First-principles data

## BePbSTe (R3m)
HSE06 results
calculated band gap E_g: 0.0 eV

## InAlN2 (R-3m), +1% biaxial strain in the (0001) plane
HSE06@PBE results
calculated band gap E_g: 2.9 eV
measured: Al0.5In0.5N (alloy, wurtzite, P63mc): optical gap 2.56 eV (film, sputtered on sapphire, degenerate n-type 10^20-10^21 cm-3, Burstein-Moss shifted)

## PtIrGeSi (Pmn2₁), -2% uniaxial strain along [010]
PBEsol results
calculated band gap E_g: 0.0 eV

## Ba₂H₃NO₆ (P6̄2m), +2% uniaxial strain along [0001]
GW (G0W0 from PBE) results
calculated band gap E_g: 5.8 eV

## Zr₂TiPdSi₄ (Pm), +4.5% uniaxial strain along [001]
r2SCAN results
calculated band gap E_g: 0.0 eV

## HfTi₃O₈ (P4̄2m), on the lattice of HfZr3O8
PBEsol results
calculated band gap E_g: 1.9 eV

## Hf₂V (P3̄m1)
PBEsol results
calculated band gap E_g: 0.0 eV

## cadmium germanium arsenide (Fdd2)
r2SCAN results
calculated band gap E_g: 0.0 eV
measured: CdGeAs2 (chalcopyrite, I-42d): band gap 0.53 eV (298 K)

## Sc2Ge2Te5 (P-3m1)
HSE06 results
calculated band gap E_g: 1.0 eV

## Sn₄SiGe₃ (P3m1), +3% biaxial strain in the (0001) plane
LDA results
calculated band gap E_g: 0.0 eV

## GeHf₅N₈ (R3̄m)
rSCAN results
calculated band gap E_g: 1.0 eV

## Zr4S4SeTe3 (R3m)
PBEsol results
calculated band gap E_g: 0.0 eV

## Ru₂PtNi (P4/mmm), -2.4% uniaxial strain along [100]
PBE results
calculated band gap E_g: 0.0 eV

## ZB indium phosphide
GW (G0W0 from PBE) results
calculated band gap E_g: 1.3 eV
measured: band gap 1.34 eV (zincblende, 300 K, direct)

## GeSiO4 (I-4)
GW (G0W0 from PBE) results
calculated band gap E_g: 7.7 eV

## WRe₇ (Pmmm), +3% uniaxial strain along [100], other dimensions held
PBEsol results
calculated band gap E_g: 0.0 eV

## tetragonal barium titanate, +1% biaxial strain in the (110) plane
HSE06 results
calculated band gap E_g: 3.2 eV
measured: unstrained BaTiO3 (perovskite, P4mm): band gap 3.3 eV (approximate)

## sodium plumbite (C2/c)
PBE results
calculated band gap E_g: 1.9 eV

## KPt₂S₃ (R3̄m)
HSE06@PBE results
calculated band gap E_g: 2.1 eV

## NaLiTa₂O₆ (R3), -3% biaxial strain in the (10-10) plane, other dimensions held
AM05 results
calculated band gap E_g: 3.3 eV

## LiAgTaNbO6 (R3), +2% uniaxial strain along [1-100], other dimensions held
PBE results
calculated band gap E_g: 2.1 eV

## InGaAs2 (P3m1), +1.6% biaxial strain in the (0001) plane
PBE0 results
calculated band gap E_g: 0.4 eV
measured: Ga0.5In0.5As (alloy, F-43m): band gap 0.72 eV (polycrystal, 300 K, direct, n = 5e16 to 2.5e18 cm-3, photoconductivity)

## beta-Zr₂N₂S, at 4.5 GPa
PBE results
calculated band gap E_g: 0.6 eV
measured: Zr2N2S (P63/mmc): optical gap 2.9 eV (film, nanostructure, 99 nm, ellipsometry)

## SnGeO₄ (Cmmm)
GW (G0W0 from PBE) results
calculated band gap E_g: 2.3 eV

## zinc sulfide (P3m1)
HSE06@PBE results
calculated band gap E_g: 3.2 eV
measured: ZnS (phase not stated): band gap 3.6 eV (bulk)

## Zr₂Al (I4/mcm), +1% biaxial strain in the (001) plane, other dimensions held
r2SCAN results
calculated band gap E_g: 0.0 eV
measured: unstrained Zr2Al (phase not stated): band gap 0 eV (metallic, no gap)

## Hf₂ZrGeO₈ (Amm2)
r²SCANh results
calculated band gap E_g: 3.8 eV

## La₂FeGaO₆ (R3̄)
r2SCAN results
remark: not the ground state
calculated band gap E_g: 1.4 eV

## benitoite (BaTiSi₃O₉), +0.5% biaxial strain in the (10-10) plane
r²SCANh results
calculated band gap E_g: 4.6 eV

## BiInGa₂O₆ (P3̄m1)
HSE06 results
calculated band gap E_g: 2.1 eV

## PdNiIn₂Sn₄ (P3̄m1)
r2SCAN results
calculated band gap E_g: 0.0 eV

## Mg₂SnSiAs₄ (I4̄), -1% biaxial strain in the (110) plane
PBE results
calculated band gap E_g: 1.2 eV